RbGd2CuS4 (Cmcm): theory against experiment

Volume: calculated: r2SCAN+rVV10 23.56 Å³/atom; r2SCAN meta-GGA 23.96 Å³/atom; PBE+U 24.36 Å³/atom; DFT (PBE) 24.28 Å³/atom | experiment: 23.69 Å³/atom (153 K, diffraction)